Simulation summary

crystal; space group; case; theory; conduction-band effective mass [m₀]; experimental value
CsGaTe₂; #40; -; mBJ; 1.01; -
zinc-blende cadmium selenide; -; +2.25% uniaxial strain along [111]; GLLB-SC; 0.09; CdSe (F-43m): electron mass 0.119 m_e (film, doped, 10.5 nm, 4.2 K, cyclotron resonance)